{"compound": "ScAgP2S6", "space_group": "P-31c", "system": "Ca substituting for Sc, 1 in 4", "method": "r2SCAN+D3(BJ)", "lattice constant a [Å]": 6.177, "lattice constant c [Å]": 12.88, "mean distance from the doped site to its 6 nearest neighbours [Å]": 2.802, "change in volume per atom [%]": 1.208}
{"compound": "intermetallic TiNbW2Al12", "space_group": "I4/mmm", "system": "neutral aluminum vacancy (next to 8 Al, 1 Nb, 1 Ti and 2 W), supercell of 32 atoms", "method": "PBEsol", "density of states within about 0.4 eV of the Fermi level [states/eV per atom]": 0.321}
{"compound": "ordered Si0.5Ge0.5", "space_group": "R-3m", "system": "indium atom occupying a silicon lattice site, 1 out of 14", "method": "LDA", "lattice constant a [Å]": 3.914, "lattice constant c [Å]": 19.29, "mean distance from the doped site to its 4 nearest neighbours [Å]": 2.531, "change in volume per atom [%]": 1.874}
{"compound": "titanium iridium silicide Ti3IrSi4", "space_group": "Pmc21", "system": "neutral titanium vacancy (site 3 of 3), supercell of 32 atoms", "method": "r2SCAN", "density of states within about 0.4 eV of the Fermi level [states/eV per atom]": 0.512}
{"compound": "wurtzite aluminum arsenide", "system": "(11-20)-oriented surface, 10.0 Å slab", "method": "PBEsol+D3(BJ)", "computed band gap [eV]": 1.53, "measured": "bulk AlAs (F-43m): band gap 2.16 eV (approximate)"}
{"compound": "intermetallic LiAuSn", "space_group": "P63/mmc", "system": "(11-20)-oriented surface, 4.7 Å slab", "method": "SevenNet-l3i5 (machine-learned potential)", "surface energy [J/m²]": 0.42}
{"compound": "tantalum disulfide", "space_group": "R-3m", "system": "two-dimensional crystal, 3L", "method": "PBE+D3(BJ)", "cleavage energy [J/m²]": 0.55}
{"compound": "niobium tungsten telluride NbWTe4", "space_group": "Pmn21", "method": "r2SCAN", "density of states within about 0.4 eV of the Fermi level [states/eV per atom]": 0.349}
{"compound": "Ge4S2SeTe", "system": "two-dimensional crystal", "method": "WC", "remark": "doubtful", "ionization energy [eV]": 4.33}
{"compound": "TeSe", "space_group": "C2", "system": "(100)-oriented surface, 5.6 Å slab", "method": "PBEsol", "work function [eV]": 5.45}
{"compound": "PdPtSbBi", "space_group": "P3m1", "method": "BLYP", "remark": "doubtful: it includes the strain energy of another functional's geometry", "formation energy [eV per atom]": -0.12}
{"compound": "L10 NiFe", "space_group": "P4/mmm", "method": "PBEsol", "density of states within about 0.2 eV of the Fermi level [states/eV per atom]": 0.638, "mean Fermi velocity [10⁵ m/s]": 4.694, "spin polarisation near the Fermi level [%]": -47.93, "largest spin moment on one atom [μB]": 2.695, "measured": "Fe0.5Ni0.5 (alloy, Fm-3m): ordered moment 2.6 μB (for Fe, neutron diffraction and magnetometry)"}
{"compound": "mohite (dicopper tin trisulfide)", "system": "(010)-oriented surface, 5.7 Å slab", "method": "r2SCAN", "electron affinity [eV]": 4.94}
{"compound": "hafnium diselenide", "space_group": "P21/c", "system": "(001)-oriented surface, 16.2 Å slab", "method": "PBE", "remark": "doubtful: it includes the strain energy of another functional's geometry", "surface energy [J/m²]": 0.60}
{"compound": "Mg7SeTe6", "space_group": "R-3m", "system": "neutral magnesium vacancy (site 4 of 4), 42-atom supercell, referenced to the pure elements", "method": "r2SCAN", "remark": "doubtful: it includes the strain energy of another functional's geometry", "formation energy [eV]": 3.17}
{"compound": "fluorite-type cobalt disilicide", "system": "(110)-oriented surface, 5.6 Å slab", "method": "LDA", "density of states within about 0.2 eV of the Fermi level [states/eV per atom]": 0.496}
{"compound": "ordered W0.5Mo0.5Se2", "space_group": "Pmmn", "system": "two-dimensional crystal, 2L", "method": "LAK", "electron affinity [eV]": 3.81}
{"compound": "Na3LiBr2Cl2", "space_group": "Cmm2", "method": "PBE", "electron effective mass [electron masses]": 0.45}
{"compound": "cadmium diphosphide", "space_group": "I4122", "method": "LDA", "volume [Å³ per atom]": 21.3, "measured": "CdP2 (Pna21): volume 23.07 Å³/atom (diffraction)"}
{"compound": "ordered AlP0.5As0.5", "space_group": "Pmn21", "method": "r2SCAN", "computed band gap [eV]": 1.72}
{"compound": "scotlandite (lead sulfite)", "system": "(010)-oriented surface, 5.4 Å slab", "method": "SevenNet-0 (machine-learned potential)", "surface energy [J/m²]": 0.24}
{"compound": "lutetium zinc tin carbide Lu6ZnSnC2", "space_group": "P4/mmm", "method": "PBEsol", "density of states within about 0.4 eV of the Fermi level [states/eV per atom]": 0.407}
{"compound": "rock-salt lead selenide", "method": "LDA", "computed band gap [eV]": 0.16, "measured": "band gap 0.26 eV (NaCl type, at L)"}
{"compound": "Si3Ge2Sn", "space_group": "Imm2", "system": "(010)-oriented surface, film thickness: 8.1 Å, termination: H", "method": "PW91", "remark": "doubtful: it includes the strain energy of another functional's geometry", "surface energy relative to the bulk and H2 molecules [J/m²]": 0.222}
{"compound": "CrNb2CN2", "space_group": "Imm2", "system": "(010)-oriented surface, 6.5 Å slab", "method": "r2SCAN", "density of states within about 0.2 eV of the Fermi level [states/eV per atom]": 0.400, "spin polarisation near the Fermi level [%]": 23.28, "largest spin moment on one atom [μB]": 3.091}
{"compound": "BiSbSeTe2", "system": "two-dimensional crystal", "method": "BLYP+D3", "ionization energy [eV]": 4.83}
{"compound": "intermetallic CoCu", "space_group": "C2/m", "method": "PBEsol", "magnetic moment [μB per atom]": 0.77}
{"compound": "zinc metagermanate ilmenite", "system": "gallium atom occupying a germanium lattice site, 1 out of 8", "method": "MACE-MPA-0 (machine-learned potential)", "substitution energy [eV]": 0.56}
{"compound": "ordered WS0.25Se1.75", "space_group": "Cm", "system": "two-dimensional crystal, 2L", "method": "r2SCAN+D3(BJ)", "mean distance to the nearest neighbour [Å]": 2.487, "height between the outermost atoms [Å]": 9.921, "mean spacing of the layers [Å]": 6.544}
{"compound": "SRO", "space_group": "Imma", "system": "calcium atom occupying a strontium lattice site, 1 out of 6", "method": "HSE06", "net spin moment of the cell [μB]": 12, "largest spin moment on one atom [μB]": 1.198}
{"compound": "intermetallic Co3Al8", "space_group": "C2/m", "system": "(100)-oriented surface, 4.0 Å slab", "method": "r2SCAN", "density of states within about 0.2 eV of the Fermi level [states/eV per atom]": 0.920}
{"compound": "In3PAs2", "space_group": "P3m1", "system": "(11-20)-oriented surface, 6.4 Å slab", "method": "PBE", "remark": "doubtful: it includes the strain energy of another functional's geometry", "surface energy [J/m²]": 0.53}